First-principles data

Formula, Space group, Case, measured, Functional, Remark, Result
rhombohedral In3ScS6, R3, -, -, r2SCAN+rVV10, -, shear modulus G 30 GPa; E 81 GPa
trigonal GaMoGe(2-1-11) surface, P3212, -, -, the study of adsorption in HSE06 (starting from r2SCAN's structures), -, adsorption energy E_ads of CO calculated with the HSE06 hybrid functional -1.905 eV
monoclinic Nb3InO9, Cc, -, -, r2SCAN+rVV10, -, D_calc 5.63 g/cm³; decomposition energy ΔEd (compound minus competing phases) 36 meV atom⁻¹; E_coh 6.44 eV/atom
tetragonal CdHg2MgTe4, I-42m, -, -, "the study of doping limits (r2SCAN+rVV10, against HSE06's band edges)", -, n-type doping limit (E_CBM − EF) -0.08 eV; p-type Fermi-level pinning energy above the valence-band maximum 0.04 eV; lower of the n-type and p-type doping limits -0.08 eV
orthorhombic SnCu2SeS2, Cmc21, -, -, "the study of doping limits (r2SCAN, against HSE06's band edges)", -, n-type doping limit (E_CBM − EF) -0.21 eV; p-type Fermi-level pinning energy above the valence-band maximum -0.45 eV; lower of the n-type and p-type doping limits -0.45 eV
monoclinic TaScCa2O6, P21/c, -, -, DFT (r2SCAN), -, magnetization M 0.00 Bohr magnetons per atom
IrO2, P42/mnm, -, "density = 11.66 g/cm³ (tetragonal), cohesive energy = 4.6736 eV per atom (tetragonal, 0 K)", DFT (r2SCAN), -, D_calc 11.70 g/cm³; decomposition energy ΔEd (compound minus competing phases) -246 meV atom⁻¹; E_coh 5.22 eV/atom; D(EF) 0.47 per eV per atom
Hg2SnSe4, I-4, -, -, G0W0 with spin-orbit coupling, -, calculated bandgap energy 0.97 eV
tetragonal MnCd4Te5, I-4, -, -, r2SCAN+rVV10, -, mean atomic volume 33.9 Å³/atom
triclinic Tl2CN2, P-1, -, -, r2SCAN+rVV10, -, exfoliation energy 21.7 meV/Å²; non-dispersion part of the exfoliation energy 7.1 meV/Å²
tetragonal Sn2ZnBeAs4, I-4, -, -, r2SCAN+rVV10, -, mean atomic volume 23.4 Å³/atom
triclinic V8BaO16, P-1, -, -, hybrid DFT (HSE06), -, D_calc 4.61 g/cm³; decomposition energy ΔEd (compound minus competing phases) 13 meV atom⁻¹
monoclinic Rh2Y2Si(11-1) surface, C2/c, -, -, DFT (r2SCAN), "on (11−1), next to Rh and Y", DFT-r2SCAN energy of side-by-side CH4 dissociation products -0.36 eV
brownmillerite Al2Ca2O5, -, -, -, hybrid DFT (HSE06), -, calculated Eg^dir 5.34 eV
triclinic RuGa20Sc11O48, P1, -, -, DFT (r2SCAN), -, magnetization M 0.01 Bohr magnetons per atom
Pt5ZnP, P4/mmm, (112) surface, -, DFT (r2SCAN), -, E_surf 1.57 J/m^2
RbAlF4, P4/mbm, -, -, r2SCAN+rVV10, -, shear modulus G 39 GPa; E 96 GPa
tetragonal MoHf7Cr8F48, I4/mmm, -, -, PBE0, -, ΔEf -3.43 eV/atom
tetragonal Cd3MgTe4(102) surface, I-42m, -, -, r2SCAN+rVV10, -, E_surf 0.40 J/m^2
Ag2CdSiSe4, I-42m, "neutral Se vacancy, Se-rich", -, r2SCAN+rVV10, -, formation energy E_f 2.06 eV
hexagonal Au5Sr, P6/mmm, -, volume = 21.10 Å³/atom (diffraction), DFT (r2SCAN), -, mean atomic volume 21.3 Å³/atom
tetragonal MoTi4Te4(130) surface, I4/m, -, -, DFT-PBEsol, -, E_vac − EF 3.67 eV
monoclinic Pb2Ca, C2/m, -, -, r2SCAN+rVV10, -, crystal elongation from the Wulff construction 1.15; flatness of the crystal's equilibrium form 1.056; percentage of total facet area from the dominant form in the equilibrium morphology 27 %; ⟨γ⟩_Wulff 0.60 J/m^2; 5 nm particle formation energy -0.307 eV/atom; sphericity of the Wulff shape 0.93
monoclinic RuAg24P23S24, Cm, -, -, DFT (r2SCAN), the magnetic order is undecided, magnetization M 0.01 Bohr magnetons per atom